Br6 Cs2 Ga1 Na1 (space group Fm-3m, No. 225) by r²SCAN+D3(BJ)-ATM (remark: without LO-TO splitting) -> top optical phonon 182 cm-1
Cl6 In1 K2 Tl3 (space group C2, No. 5) by r2SCAN (remark: without LO-TO splitting) -> top optical phonon 150 cm-1
beta-PbO2 (space group P42/mnm), +0.75% uniaxial strain along [100] by LDA (remark: doubtful: the cells may differ in a second way, such as a distortion that only some of them made, so their differences needn't come from the stated change; without LO-TO splitting) -> top optical phonon 660 cm-1; vs measured: unstrained PbO2 (P42/mnm): highest zone-centre phonon 653 cm⁻¹ (Raman)
Cl6 Ga1 Pb1 Tl1 (space group P3, No. 143) by PET-MAD-S 1.6 (machine-learned potential) (remark: without LO-TO splitting) -> top optical phonon 295 cm-1
R-Nb2O5, ε = +2% along [010], all other strain components zero by PBEsol (remark: without LO-TO splitting) -> top optical phonon 786 cm-1; vs measured: unstrained Nb2O5 (N, C2/m): highest zone-centre phonon 995 cm⁻¹ (298 K)
O4 Pd1 Sr2 (space group Cmmm, No. 65) by PBEsol (remark: without LO-TO splitting) -> top optical phonon 499 cm-1
Al1 C2 K1 O6 (space group R-3, No. 148) by r2SCAN (remark: without LO-TO splitting) -> top optical phonon 1453 cm-1
As1 Cs1 Zn1 (space group C2/m, No. 12), pressure: 1 GPa by r2SCAN (remark: without LO-TO splitting) -> top optical phonon 272 cm-1